Simulation summary

* BaSi (Pnma, orthorhombic): vdW-DF-cx heat of formation -0.58 eV/atom; vs measured: BaSi (Cmcm): formation enthalpy = -100.2 kJ/mol (powder, Knudsen effusion vapour pressures)
* ordered Cs<sub>0.5</sub>Rb<sub>0.5</sub>I<sub>0.5</sub>Br<sub>0.5</sub> (Imm2, orthorhombic): rVV10 (remark: doubtful: it includes the strain energy of another functional's geometry) heat of formation -1.89 eV/atom
* Cl<sub>6</sub>NbV (I4/mmm, tetragonal): DFT (r2SCAN) (remark: not the ground state) heat of formation -1.43 eV/atom
* GaSiTaZn (I-4m2, tetragonal): DFT (r2SCAN) heat of formation -0.12 eV/atom
* AlRu<sub>3</sub>Ti<sub>4</sub> (P4/mmm, tetragonal): hybrid DFT (HSE06) heat of formation -0.81 eV/atom
* Ti2Ni2Ga (Cmmm): DFT (PBEsol) heat of formation -0.47 eV/atom
* ordered Ta<sub>1.5</sub>Nb<sub>0.5</sub>GaB (Cm, monoclinic): DFT (PBEsol) heat of formation -0.48 eV/atom
* As<sub>2</sub>B<sub>3</sub>Bi (P3m1, trigonal): DFT (r2SCAN) (remark: doubtful: it includes the strain energy of another functional's geometry) heat of formation 0.33 eV/atom
* ordered Ba<sub>2</sub>Mg<sub>0.5</sub>Zn<sub>1.5</sub>Al (Cm, monoclinic): r2SCAN+SOC heat of formation -0.20 eV/atom
* Cd<sub>2</sub>Ga<sub>3</sub>SiY<sub>6</sub> (I4mm, tetragonal): DFT (r2SCAN) heat of formation -0.56 eV/atom
* Ba2SeH2 (I4/mmm): BEEF-vdW heat of formation -1.15 eV/atom
* In<sub>4</sub>PdSb (C2/m, monoclinic): DFT (PBEsol) heat of formation -0.06 eV/atom
* Au<sub>2</sub>BeSe<sub>4</sub>Si (I-42m, tetragonal): PET-OMAD-S (machine-learned potential) heat of formation -0.19 eV/atom
* AlAsS<sub>3</sub>Se (P1, triclinic): SevenNet-l3i5 (machine-learned potential) heat of formation -0.39 eV/atom
* BaAgBiS3 (P21/m): PET-MAD-S 1.6 (machine-learned potential) heat of formation -1.08 eV/atom
* LiO<sub>3</sub>Ta (Cmmm, orthorhombic): hybrid DFT (HSE06) heat of formation -2.61 eV/atom; vs measured: LiO3Ta (rhombohedral, R3c): formation enthalpy = -1416 kJ/mol (powder, 298 K, oxide melt solution calorimetry with thermochemical cycle)
* CInNb<sub>2</sub> (R-3m, rhombohedral): TM heat of formation -0.51 eV/atom
* ClCu<sub>2</sub>HO (P4mm, tetragonal): optB88-vdW heat of formation -0.57 eV/atom
* ordered Mg<sub>0.5</sub>Cd<sub>0.5</sub>S (Pm, monoclinic): BLYP heat of formation -1.04 eV/atom
* C<sub>2</sub>MgNa<sub>2</sub>O<sub>6</sub> (R-3m, rhombohedral): DFT (r2SCAN) heat of formation -2.06 eV/atom
* ordered CGe<sub>3.5</sub>Si<sub>1.5</sub> (P3m1, trigonal): hybrid DFT (HSE06) heat of formation 0.46 eV/atom
* HgSnZn2Te4 (C2/m): DFT (r2SCAN) heat of formation -0.21 eV/atom
* MgPbF6 (Fm-3m): r2SCAN+rVV10+SOC heat of formation -2.71 eV/atom
* AgTe<sub>2</sub>Y (P-3m1, trigonal): PET-OMAD-S+D3(BJ) (machine-learned potential) heat of formation -0.89 eV/atom
* ScAgZn2 (Fm-3m): DFT (r2SCAN) heat of formation -0.29 eV/atom
* Mg2Cd3HgS6 (P3m1): PET-OMat-S (machine-learned potential) heat of formation -0.81 eV/atom
* BiLaO<sub>6</sub>Zr (P312, trigonal): hybrid DFT (HSE06) heat of formation -2.46 eV/atom
* AsIn<sub>6</sub>NP<sub>4</sub> (P3m1, trigonal): r2SCAN+D4 heat of formation -0.23 eV/atom
* Hf<sub>3</sub>N<sub>4</sub>Nb (Pmmm, orthorhombic): MACE-MPA-0 (machine-learned potential) heat of formation -1.62 eV/atom
* CPSc<sub>2</sub> (R-3m, rhombohedral): DFT (PBEsol) heat of formation -0.88 eV/atom
* Ca2LaNbO6 (R3): DFT-LDA heat of formation -3.42 eV/atom
* CoGe<sub>2</sub>Hf (P4/nmm, tetragonal): r2SCAN+rVV10 heat of formation -0.47 eV/atom